First-principles data

According to r2SCAN+D3(BJ), C40 titanium disilicide has a volume of 13.7 Å³/atom. In experiments on TiSi2 (Fddd), the volume is 14.14 Å³/atom (diffraction).

At the PET-OMAD-S (machine-learned potential) level, SrSn2Se3 [Immm] (-2.4% axial strain in the [010] direction) shows a volume of 27.2 Å³/atom.

According to LDA, C7BrF4N [Pna21] (at a pressure of 4 GPa) has a volume of 11.0 Å³/atom. In experiments on C7BrF4N (Pna21) at ambient pressure, the volume is 14.34 Å³/atom (180 K, diffraction).

According to r2SCAN+D3(BJ), Hf2ZrSnS8 [P1] (at 1.5 GPa) has a volume of 21.7 Å³/atom.

At the PBEsol level, RuPd3Pt2Si3 [Amm2] shows a volume of 14.1 Å³/atom.

According to HSE06, Ba2PbWO6 [C2/m] has a volume of 16.1 Å³/atom.

At the LDA level, R-diniobium pentoxide (-1.2% axial strain in the [001] direction) shows a volume of 13.9 Å³/atom. When unstrained Nb2O5 (C2/m) is measured, the volume is 14.64 Å³/atom (diffraction).

According to r2SCAN, La2Ni3 [P-3m1] has a volume of 22.9 Å³/atom. Experimentally, La2Ni3 (Cmce) has a volume of 19.68 Å³/atom (diffraction).

According to PBEsol, MoAu5 [P-62m] (biaxial ε_∥ = -1%, (0001) plane) has a volume of 16.5 Å³/atom.

According to PET-OMat-S (machine-learned potential), Ni8Ga [I4/mmm] has a volume of 11.0 Å³/atom.

According to PBEsol, Zr3Fe2Cu [Cmmm] (biaxial ε_∥ = +2%, (001) plane) has a volume of 16.1 Å³/atom.

At the r2SCAN+D3(BJ) level, W2MoSe4Te2 [P3m1] (biaxial ε_∥ = +0.75%, (0001) plane) shows a volume of 23.0 Å³/atom.

At the LDA level, α-silver gallate [R-3m] (+1.6% axial strain in the [0001] direction) shows a volume of 11.6 Å³/atom. Measurements on unstrained AgGaO2 (Pna21) find a volume of 13.59 Å³/atom (293 K, diffraction).

At the PBEsol level, NiAuAgIn2 [P3m1] (-2% axial strain in the [11-20] direction) shows a volume of 18.5 Å³/atom.

At the PBEsol level, InAl3NAs3 [Pmm2] shows a volume of 19.9 Å³/atom.

At the PBEsol level, CuAl2SbSe2 [I-4m2] shows a volume of 23.9 Å³/atom.